Calculated properties

HgZn2Te3 (mercury zinc telluride) [C2] | DFT-PBEsol | volume: 26.8 Å³ per atom
C5H3ClN2O2 [P1], external pressure of 6 GPa | HSE06+D3(BJ) | volume: 9.2 Å³ per atom [experiment: C5H3ClN2O2 (P1) at ambient pressure: volume = 11.50 Å³/atom (100 K, diffraction)]
Ga2PSb [Cm] | PET-OMAD-S (machine-learned potential) | volume: 23.9 Å³ per atom
Ba2HfTaO6 (barium hafnium tantalum oxide) [P4/mmm] | DFT-r2SCAN | volume: 14.1 Å³ per atom